DFT results

CoNi (P-6m2), (11-20) surface, 4.9 Å film; MEAM (force field); surface energy γ 1.99 J m⁻²
ordered Sn0.5Si0.5O2 (100) surface (#113), film 9.1 angstroms in thickness; LDA (remark: doubtful: it includes the strain energy of another functional's geometry); surface energy γ 1.41 J m⁻²
cotunnite SrF2 (001) surface, film 11.1 angstroms in thickness; PET-MAD-S 1.6 (machine-learned potential); surface energy γ 0.64 J m⁻² [expt.: SrF2 (fluorite, Fm-3m): surface energy 0.42 J/m² (controlled cleavage)]
GaAs, S replacing As (S_As), 1 in every 16 substituted; PBEsol; lattice constant a 5.700 Å; mean dopant-site bond length (CN = 4) 2.478 Å; atomic volume change ΔΩ/Ω_0 0.530 %
ZrS2 (P21/c), (001) surface, 12.4 Å film; HSE06@PBE; computed direct band gap 2.184 eV
BaRh2 (Fd-3m), neutral C interstitial, 24-atom cell, Ba-rich; PBEsol (remark: doubtful); formation energy E_f -1.06 eV
Zr3GeO8 (#121); PBEsol; formation energy from the elements -3.13 eV atom⁻¹
HfNbV2O8 (Pmmm); PBEsol (remark: doubtful: the cell and its end members may not have kept one structure); mixing enthalpy with respect to Pmmm HfV3O8 and Pmmm HfNb3O8 -39.57 meV/atom
TiGeSi (001) surface (#15), film 6.5 angstroms in thickness; PBE; DOS near E_F (about ±0.2 eV) 0.977 states/eV per atom
3R-NbS2 (#160), sheet, 2 ML; PBE+D3(BJ); workfunction 6.11 eV
Ag (Fm-3m), (001) surface, 12.0 Å film; PBEsol; DOS near E_F (about ±0.2 eV) 0.254 states/eV per atom
CoMg4O5 (#71); PBE; volumetric mass density 4.101 g/cm3; average nearest-neighbor distance ⟨d_NN⟩ 2.110 Å; lattice constant a 2.991 Å; cell length b 4.249 Å; lattice parameter c 15.05 Å; mean nearest-neighbour (NN) distance of magnesium for a coordination number of 6 2.118 Å
SbI3Cl7F (#1); LDA; electron effective mass 1.82 m_0
Cu, neutral monovacancy (V_Cu), 27-atom supercell, referenced to the pure elements; r2SCAN; formation energy E_f 1.06 eV [expt.: Cu (fcc, Fm-3m): vacancy formation energy 1.27 eV (monovacancy, quenching)]
ScAlN2 (P3m1), (11-20) surface, 5.0 Å film; PBE; surface energy γ 1.56 J m⁻²
B3N2As (100) surface (#44), film 4.3 angstroms in thickness; LDA; surface energy γ 1.40 J m⁻²
WMn (010) surface (#35), film 4.2 angstroms in thickness; r2SCAN; DOS near E_F (about ±0.2 eV) 0.995 states/eV per atom; spin polarization near the Fermi level -0.78 %; maximum local spin moment 3.285 Bohr magnetons
GaAlNP (R3m), (11-20) surface, 8.6 Å film; LDA; VBM depth below vacuum 4.76 eV
PtNiSi2 (010) surface (#26), film 11.7 angstroms in thickness; r2SCAN; D(E_F) 0.546 states/eV per atom
SbVS4 (P-6m2), Mo substituting for V, 1 in 4; PBE+D3(BJ); energy of substitution 0.13 eV
InGaAlP3 (11-20) surface (#156), film 4.0 angstroms in thickness; PBE; computed direct band gap 2.143 eV
Pb4HfZrSn2O12 (#38); MACE-MPA-0 (machine-learned potential); formation energy from the elements -2.09 eV atom⁻¹
Ga3Al3P2N4 (#8), Sb replacing P (Sb_P) (next to 3 Al and 1 Ga), 1 in every 6 substituted; PBE; computed largest spacing between adjacent energy levels near the Fermi level 1.750 eV; computed energy gap between occupied and unoccupied states 1.750 eV
Zr2Ti2CN3 (#166), F replacing N (F_N) (next to 3 Ti and 3 Zr), 1 in every 12 substituted; r2SCAN; DOS near E_F (about ±0.4 eV) 0.325 states/eV per atom
GeBiSbTe4, sheet; LDA (remark: doubtful); VBM depth below vacuum 5.44 eV
hcp Hf (P63/mmc), (0001) surface, 12.6 Å film; PET-OMat-S (machine-learned potential); surface energy γ 1.84 J m⁻²
PtSb2 (11-20) surface (#164), film 9.8 angstroms in thickness; PBE; computed VBM–CBM gap 0.00 eV [expt.: bulk PtSb2 (Pa-3): band gap 0.11 eV (single crystal, thermal gap, from intrinsic region 120-300 K, resistivity vs temperature)]
ordered Sc0.25In0.75N (#221); PBEsol; lattice constant a 4.613 Å
GeBiSbSe4 (#160); rev-vdW-DF2; lattice constant a 4.065 Å; lattice parameter c 39.00 Å
chalcopyrite CuInSe2; r2SCAN; atomic volume 24.6 Å³/atom [expt.: volume 24.26 Å³/atom (diffraction)]
gray tin (Sn); SevenNet-l3i5 (machine-learned potential); atomic volume 36.8 Å³/atom [expt.: volume 34.19 Å³/atom (diffraction)]
Hf2ZrSnSe8, sheet; HSE06 (remark: doubtful: it includes the strain energy of another functional's geometry); alloy formation energy referenced to the corresponding HfZrSe4 and HfSnSe4 sheets 16.07 meV/atom